Formula & Space group & System & Functional & Remark & Result & measured \\
\hline
F1 O5 P1 Te1 Zn1 & P2₁ & - & r²SCAN+D4 & - & theoretical min. direct gap 4.29 eV & - \\
Ag1 O3 Sb1 & Pmma & - & HSE & - & theoretical band gap Eg 1.57 eV & Ag1 O3 Sb1 (phase not stated): band gap 2.4 eV \\
Co7 Ir3 & Amm2 & - & r²SCAN & - & ΔHf 0.05 eV per atom & - \\
La15 O24 Tl1 & R-3 & - & r²SCAN & - & density 6.10 g/cm^3; E_hull (compound itself excluded from the hull) 20 meV/atom; cohesive energy of the solid 6.71 eV per atom & - \\
ZnSnO2 & Pnnm & - & r²SCAN & - & density 5.06 g/cm^3; E_hull (compound itself excluded from the hull) 98 meV/atom; cohesive energy of the solid 4.02 eV per atom & - \\
MgCdBe2S4 & P2221 & - & HSE & - & theoretical min. direct gap 4.05 eV & - \\
AgCu2PS4 & Pmn21 & Ni on Cu's site & the study of a defect (r²SCAN, against HSE06's band edges) & - & ΔHf of the defect at EF = E_VBM + Eg/2 in its most favorable growth limit 0.62 eV & - \\
Al6 Ca4 O13 & I-43m & - & r²SCAN+rVV10 & - & ΔHf -3.31 eV per atom & - \\
Y3BiO7 & Cmcm & (001) surface & r²SCAN & - & surface formation energy 1.12 J/m^2 & - \\
B-V2O5 & C2/c & - & r²SCANh & - & theoretical band gap Eg 2.47 eV & V2O5 (Pmmn): band gap 2.4 eV \\
Be1 Te2 Zn1(010) surface & Pmn2₁ & - & r²SCAN & - & surface formation energy 0.32 J/m^2 & - \\
Ga1 Li1 Se2 & P2₁2₁2₁ & - & r²SCAN+rVV10 & - & average volume per atom 23.6 Å3/atom & Ga1 Li1 Se2 (Pna21): volume 22.98 Å³/atom (diffraction) \\
Cu2 Li1 P1 S4 & Pmn2₁ & - & r²SCAN & - & ΔHf -0.61 eV per atom & - \\
C1 In1 Ta2(0001) surface & P6₃/mmc & - & RPBE & - & ΔE_CO* (RPBE) -0.01 eV & - \\
F6 Nd1 Pr1 & C2 & - & r²SCAN & - & bulk modulus B 122 GPa & - \\
La1 O5 Sc3(130) surface & Cmcm & - & r²SCAN & - & work function φ 2.46 eV & - \\
Ni3 Y1 & P-4m2 & - & r²SCAN & - & shear elastic modulus 49 GPa; elastic modulus 131 GPa & - \\
HfZrBr8 & P2 & - & r²SCAN & - & density 4.35 g/cm^3; E_hull (compound itself excluded from the hull) 0 meV/atom; cohesive energy of the solid 3.87 eV per atom & - \\
Hf1 O4 Sr2 & P4₂/ncm & - & r²SCAN & - & high-frequency dielectric constant ε∞ (r2SCAN) 3.76 & - \\
O3 Sc1 Tl1(10-17) surface & R-3 & - & r²SCAN & - & surface formation energy 1.04 J/m^2 & - \\
Al1 La2 Ni2 & Immm & - & r²SCAN & - & average volume per atom 20.9 Å3/atom & - \\
Ag1 C2 O2 & P2₁/c & - & r²SCAN+rVV10 & - & net spin moment 0.00 μB per atom & - \\
Mg2MnGeO6 & R3 & - & r²SCAN+U & - & theoretical min. direct gap 3.01 eV & - \\
As1 K3 O3 & P2₁3 & - & r²SCAN+rVV10 & - & net spin moment 0.00 μB per atom & - \\
Al1 Pt2 Zn1(221) surface & P4/mmm & - & r²SCAN+rVV10 & - & surface formation energy 1.90 J/m^2 & - \\
YB3O6 & Ibam & - & r²SCAN & - & bulk modulus B 155 GPa & - \\
Al3 F5 H4(100) surface & C2/c & - & r²SCAN & - & surface formation energy 0.72 J/m^2 & - \\
Cl36 Gd1 Li1 Pb4 Th6 & P-3 & - & r²SCAN+rVV10 & the magnetic order is undecided & site magnetic moment (max.) 6.95 μ_B; μ0M 0.06 T; ferromagnetic stabilization energy relative to the lowest competing magnetic order 0.0 meV per magnetic atom & - \\
Hf3 Ni2 Si3(130) surface & Cmcm & no spin & r²SCAN & - & work function φ 4.32 eV & - \\
Mo16 O87 Se1 V16 & Cm & - & r²SCAN+rVV10 & - & net spin moment 0.00 μB per atom & - \\
Ba1 Cs1 Sb1 & P4/nmm & - & HSE06+D3 & - & average volume per atom 48.9 Å3/atom & - \\
Mg2 Ni3 Si1 & P4₁32 & - & r²SCAN & - & shear elastic modulus 72 GPa; elastic modulus 184 GPa & - \\